First-principles data

1. tantalum disulfide, 2D sheet: WC work function 6.05 eV
2. 3C-gallium phosphide: DFT-PBEsol Voigt–Reuss–Hill shear modulus 53.55 GPa, VRH Young's modulus 132.9 GPa, single-crystal elastic constant C11 135.5 GPa, single-crystal elastic constant C12 60.44 GPa, single-crystal elastic constant C44 67.97 GPa [experiment: shear modulus 56.5 GPa, Young's modulus 140 GPa, C11 141.2 GPa (single crystal, 300 K), C12 62.03 GPa, C44 70 GPa]
3. AlAs<sub>3</sub>Ga<sub>2</sub> [Imm2, orthorhombic]: GFN1-xTB (tight binding) mean atomic volume 23.2 Å^3/atom
4. Hf<sub>2</sub>O<sub>8</sub>SiSn [I-4m2, tetragonal]: MACE-MPA-0 (machine-learned potential) Voigt–Reuss–Hill shear modulus 52.60 GPa, VRH Young's modulus 145.0 GPa, single-crystal elastic constant C11 312.4 GPa, single-crystal elastic constant C12 108.6 GPa, single-crystal elastic constant C13 138.1 GPa, single-crystal elastic constant C33 417.7 GPa